Computed values

According to PET-MAD-S 1.6 (machine-learned potential), tetragonal Mg2ZrSiP4 in No. 82 (P = 10 GPa) has a volume per atom of 15.8 A^3/atom. According to PET-OMat-S (machine-learned potential), trigonal Cr3Nb3C4 in No. 164 (P = 5 GPa) has a volume per atom of 11.5 A^3/atom. According to DFT (PBEsol), trigonal RuNi2Si6 in No. 164 (biaxially strained by +0.8% in the (0001) plane) has a volume per atom of 13.7 A^3/atom. According to DFT (PBEsol), rhombohedral NaLaS2 in No. 166 has a volume per atom of 24.8 A^3/atom. Experimentally, PbTiO3 (P4mm) has a volume of 12.68 Å³/atom (298 K, diffraction). At the BLYP level, tetragonal perovskite PbTiO3 shows a volume per atom of 14.9 A^3/atom. According to PET-OMat-S (machine-learned potential), TaNbP2 in Pmc21 has a volume per atom of 16.1 A^3/atom. At the r2SCAN meta-GGA level, trigonal AuInSe2 in No. 156 shows a volume per atom of 28.7 A^3/atom. According to r2SCAN meta-GGA, tetragonal YRu2P2 in No. 139 (ε_[001] = -1%, uniaxial) has a volume per atom of 15.5 A^3/atom. According to DFT (PBEsol), orthorhombic Ba2TiPbO6 in No. 38 has a volume per atom of 14.4 A^3/atom. According to DFT (PBEsol), cubic Sb2Si2O7 in No. 227 has a volume per atom of 10.5 A^3/atom. According to DFT-LDA, In2Al2N3Sb in P3m1 has a volume per atom of 16.0 A^3/atom. At the PET-OMAD-S (machine-learned potential) level, Cs3BrI2 in C2/m (at 3 GPa) shows a volume per atom of 37.0 A^3/atom.